Calculated properties

| Crystal | Symmetry | Case | Theory | Remark | Result | experiment |
|---|---|---|---|---|---|---|
| BiRuTi2O6 | R3, rhombohedral | - | SevenNet-l3i5 (machine-learned potential) | - | mean atomic volume 11.7 A^3/atom | - |
| CdNiSeTe | Cm, monoclinic | - | r²SCAN | - | E_f -0.31 eV atom⁻¹ | - |
| Pt3NiGeSi3 | Pm, monoclinic | - | PET-OMat-S (machine-learned potential) | - | E_f -0.56 eV atom⁻¹ | - |
| RbCa2AsSe | I-4m2, tetragonal | - | PET-OMAD-S+D3(BJ) (machine-learned potential) | - | lowest zone-center optical phonon frequency (negative if imaginary) 34.51 cm^-1 | - |
| vacancy-ordered double perovskite cesium platinum iodide | - | +2.4% equibiaxial strain in (111) | GGA-PBEsol | - | energy relative to the unstrained structure 2.908 meV per atom; mean in-plane stress σ_∥ (positive = tensile) 0.453 GPa | - |
| TaVO5 | P2/m, monoclinic | under 15 GPa pressure | GGA-PBEsol | - | hole effective mass m_h* harmonically averaged over directions 2.051 m_0 | - |
| Na2VGeO5 | P4/nmm, tetragonal | - | r²SCAN | - | largest atomic spin magnetic moment 1.020 μ_B | - |
| WMoSe2Te2 | P3m1, trigonal | uniaxial [11-20] strain of +0.75% | rev-vdW-DF2 | doubtful | conduction-band effective mass 0.56 m_0 | - |
| Ba2ZrSnO6 | Fm-3m | - | SevenNet-l3i5 (machine-learned potential) | without LO-TO splitting | highest Γ-point phonon frequency 759 cm^-1 | - |
| Rb4Cu3VF12 | I4/mmm, tetragonal | - | PBE+U | - | magnetic moment per atom 0.06 μB per atom | - |
| Ni3Pd | P-6m2, hexagonal | - | MACE-MPA-0 (machine-learned potential) | - | lowest zone-center optical phonon frequency (negative if imaginary) 81.89 cm^-1 | - |
| Cs5Fe3O6 | I-42d, tetragonal | - | PBE+U | - | mean atomic volume 24.1 A^3/atom | - |
| Cr3SiO8 | Pmmm, orthorhombic | uniaxial [001] strain of +2.4% | GGA-PBE | - | lattice constant a 2.831 angstrom; unit-cell edge length b 6.243 angstrom; c-axis length 6.415 angstrom; density 4.571 g/cc; mean nearest-neighbour distance 1.868 angstrom; shortest O nearest-neighbour distance 1.837 angstrom | - |
| Ru3Co | Pmm2, orthorhombic | - | vdW-DF2 | doubtful | average electron speed at the Fermi level 3.335 10⁵ m/s | - |
| MnNiZn2Te4 | Pmm2, orthorhombic | - | TASK | - | largest atomic spin magnetic moment 4.442 μ_B | - |
| manganese phosphorus trisulfide (MnPS3) | C2/m, monoclinic | - | HSE | - | calculated VBM–CBM gap 2.92 eV | band gap = 2.94 eV (layered MPS3 structure, 5 K, optical) |
| InAl2As3 | P3m1 | -3% biaxial strain in the (0001) plane | GFN1-xTB (tight binding) | - | mean atomic volume 22.4 A^3/atom | - |
| KRbInAgCl6 | F-43m, cubic | - | r²SCANh | - | calculated VBM–CBM gap 2.27 eV | - |
| Nb5TiN6 | P-3m1, trigonal | - | SevenNet-l3i5 (machine-learned potential) | - | lowest zone-center optical phonon frequency (negative if imaginary) 61.09 cm^-1 | - |
| cubic perovskite strontium titanate | - | +3% equibiaxial strain in (001) | LDA (VWN) | - | calculated VBM–CBM gap 1.65 eV | unstrained SrTiO3 (Pm-3m): band gap = 3.2 eV (bulk) |
| Cu2InAlS4 | I-4, tetragonal | -2% equibiaxial strain in (001) | PET-OMat-S (machine-learned potential) | - | energy relative to the unstrained structure 4.100 meV per atom; mean in-plane stress σ_∥ (positive = tensile) -1.633 GPa | - |
| alpha-quartz silica | - | - | WC | doubtful: it includes the strain energy of another functional's geometry | E_f -2.84 eV atom⁻¹ | formation enthalpy = -910.7 kJ/mol, or -3.146 eV/atom (alpha quartz, single crystal, 298.15 K) |
| Cd3HgSTe3 | Pm, monoclinic | +1% (100) biaxial strain, out-of-plane dimension fixed | GGA-PBE | - | calculated VBM–CBM gap 0.00 eV | - |
| germanium carbide (GeC) | P6_3/mmc, hexagonal | - | GFN1-xTB (tight binding) | doubtful: it relaxed to a cell whose proportions differ from the given one's by over 8% | mean atomic volume 19.2 A^3/atom | - |
| ZrGeSiO6 | P2 | - | r²SCAN | - | E_f -2.73 eV atom⁻¹ | - |
| SnSi2CGe2 | Imm2, orthorhombic | -1.2% equibiaxial strain in (001) | GGA-PBEsol | - | density of states N(E) averaged over approximately E_F ± 0.2 eV 0.245 states/eV per atom; energy relative to the unstrained structure 2.283 meV per atom; mean in-plane stress σ_∥ (positive = tensile) -1.573 GPa | - |
| Cd2Sn2STe3 | Pmmm, orthorhombic | - | GGA-PBE | - | mean atomic volume 29.1 A^3/atom | - |
| CSiO4 | P-6m2, hexagonal | - | HSE | - | calculated smallest direct gap 7.415 eV | - |
| lead metastannate (PbSnO3) | Amm2, orthorhombic | - | GGA-PBE | - | lattice constant a 4.119 angstrom; unit-cell edge length b 5.851 angstrom; c-axis length 5.910 angstrom; density 8.718 g/cc; mean nearest-neighbour distance 2.121 angstrom; shortest Sn nearest-neighbour distance 2.041 angstrom | PbSnO3 (phase not stated): density = 8.1 g/cm³ |
| diamond-cubic germanium | - | - | LDA | - | density of states N(E) averaged over approximately E_F ± 0.2 eV 0.024 states/eV per atom | - |
| SnBrI | - | sheet | GGA-PBEsol | - | calculated VBM–CBM gap 2.11 eV | - |
| La2Sc2InGa2N7 | Imm2, orthorhombic | - | GGA-PBEsol | - | hole effective mass m_h* harmonically averaged over directions 0.786 m_0 | - |